When monoclinic CdAg2SiTe2S2 (space group C2, no. 5) is calculated with G0W0@r²SCAN (with r²SCAN's spin-orbit coupling added), the smallest vertical gap minus band gap by single-shot GW including spin-orbit effects is 0.02 eV.
We ran r²SCAN on monoclinic Zr3Ba2S8 (42-1) (space group C2/m, no. 12) and found that its surface energy per unit area is 0.5 J m⁻².
When orthorhombic Ti2MgN3 (010) (space group Pnma, no. 62) is calculated with r²SCAN, the surface energy per unit area is 1.3 J m⁻².
We ran GGA-PBEsol on orthorhombic HfSc4N5 (space group Immm, no. 71) and found that its crystal density is 6.37 g/cm³, its decomposition energy (negative if stable) is 6 meV atom⁻¹ and its electronic DOS g(EF) is 0.13 per eV per atom.
We ran r²SCAN on orthorhombic Al20FeY11O48 (space group F222, no. 22) (remark: the magnetic order is undecided) and found that its maximum local magnetic moment is 4.00 μB, its net magnetization is 0.07 T and its energy change from FM to the most stable non-FM ordering is 0.0 meV per magnetic atom.
When an interstitial H atom (H_{i}) in InZr2N MAX phase is calculated with r²SCAN, the E_bind (single H interstitial) is -0.08 eV, the partial atomic volume of a single added H atom is 1.4 Å³ and the total magnetic moment of the cell with one extra H atom relative to the pristine cell is 0.00 μB.
We ran r²SCAN, against HSE06's band edges on a substitutional Sr impurity at the Al site (Sr_{Al}) in orthorhombic AlInN2 (space group Pmc21, no. 26) and found that its energy of the defect's acceptor level (E_VBM = 0) is 1.01 eV and its ionisation energy of the defect's deepest level with respect to the closer band edge is 1.01 eV.
When rhombohedral SmRbO2 (space group R-3m, no. 166) is calculated with r²SCAN, the mean atomic volume is 18 A^3/atom. Experiment gives it a volume of 18.23 Å³/atom (diffraction).
We ran r²SCAN on rhombohedral Y4Se3S (01-18) (space group R-3m, no. 166) and found that its vacuum work function is 2.6 eV.
We ran r²SCAN on orthorhombic Ni3CuO6 (space group Cmmm, no. 65) and found that its mean atomic volume is 9 A^3/atom.
We ran r²SCAN on tetragonal Al4Fe3Mn2 (space group I4/mmm, no. 139) (elements: metals) and found that its lowest E_f (antisite pair) is 0.07 eV.
When trigonal Ag2CaTe2 (space group P-3m1, no. 164) is calculated with r²SCAN+rVV10, the B0 is 49 GPa.
When triclinic Ti2Mn3Li4O10 (space group P-1, no. 2) (pH: 7) is calculated with a Pourbaix diagram (r²SCAN+U, with tabulated energies of ions and oxides), the ΔG_pbx (pH 7, 1.23 V) is 0.25 eV/atom, the fraction of atoms, not counting oxygen and hydrogen, that pass into solution or the gas phase at pH 7 and a potential of 1.23 V is 44 % and the V(O-containing solid products)/V(parent) at pH 7, E = 1.23 V is 0.8.
We ran r²SCAN+rVV10 on orthorhombic Pb2SrBaO6 (space group Pmc21, no. 26) and found that its B0 is 125 GPa.
When 2H-AlCuO2 (space group P63/mmc, no. 194) is calculated with r²SCAN, averaged at 300 K, over all directions, the average hole effective mass is 3.41 m_e. In experiments on AlCuO2 (delafossite 3R, R-3m), the hole mass is 0.9 m_e (single crystal, in the basal plane, 300 K, ARPES).
We ran r²SCAN on hexagonal Rh3CeB2 (11-21) (space group P6/mmm, no. 191) and found that its vacuum work function is 3.9 eV.
We ran r²SCAN on yuanjiangite (SnAu) and found that its magnetic moment per atom is 0.0 μB/atom.
When PtS-type PtO (211) is calculated with GGA-PBEsol, the vacuum work function is 5.8 eV.
When tetragonal CuSrF4 (space group I4/mcm, no. 140) is calculated with a learned potential, on slabs that it relaxed and DFT didn't, the ⟨γ⟩_Wulff (MLIP-relaxed slabs, not DFT-relaxed) is 0.64 J m⁻², the Wulff area fraction of the main facet family from slabs relaxed with a machine-learning potential but not with DFT is 54 %, the flatness of the Wulff polyhedron based on surface slabs relaxed only with a machine-learned force field is 1.04, the equilibrium crystal shape (ECS) elongation from MLFF-relaxed slabs without DFT relaxation is 1 and the sphericity Ψ of the Wulff construction from slabs optimized with a machine-learned interatomic potential and not with DFT is 0.94.
We ran r²SCAN+rVV10 on monoclinic NaPH2 (space group C2/c, no. 15) and found that its mean atomic volume is 15 A^3/atom.
When tetragonal Nb5Ba2O9 (space group P4/mmm, no. 123) is calculated with GGA-PBEsol, the magnetic moment per atom is 0.0 μB/atom.
When orthorhombic MnCaO3 (space group Pnma, no. 62) is calculated with r²SCAN+U, the O vacancy formation energy E_vac at the surface is 1.34 eV.
We ran r²SCAN+rVV10 on tetragonal GaTlSe2 (space group I4/mcm, no. 140) and found that its shear modulus μ is 18 GPa and its E is 46 GPa.
We ran HSEsol on Al2SbAs (space group P-4m2) and found that its calculated minimum direct band gap is 1.28 eV, its calculated Eg^SOC is 1.09 eV and its crystal density is 4.08 g/cm³.
When triclinic RhMo11Si24 (1-10) (space group P1, no. 1) is calculated with r²SCAN, the surface energy per unit area is 1.7 J m⁻².
When monoclinic Sc3Sb2Se (space group C2/m, no. 12) is calculated with r²SCAN, the B0 is 74 GPa.
We ran r²SCAN+U on monoclinic Fe4Y3GdO12 (space group Pm, no. 6) and found that its B0 is 193 GPa.
We ran r²SCAN on orthorhombic Cd2HgGd (010) (space group Cmcm, no. 63) and found that its vacuum work function is 3.9 eV.
When orthorhombic DyAsTe (space group Pnma, no. 62) is calculated with HSE (remark: 4f levels left out), the calculated minimum direct band gap is 0.58 eV and the calculated Eg^SOC is 0.49 eV.
When monoclinic Ga3Ba3N5 (space group C2/c, no. 15) is calculated with GGA-PBEsol, the crystal density is 6.13 g/cm³ and the decomposition energy (negative if stable) is 10 meV atom⁻¹. As measured, Ga3Ba3N5 (C2/c) has a density of 6.004 g/cm³ (monoclinic, calculated from X-ray cell).
We ran the study of doping limits (r²SCAN+rVV10, against HSE06's band edges) on In2TeSe (space group R3m) and found that its p-type dopability limit above the valence band edge is -0.60 eV.
We ran r²SCAN+U on cubic Ni3LiO4 (space group Pm-3m, no. 221) (remark: the magnetic order is undecided) and found that its magnetic moment per atom is 0.2 μB/atom.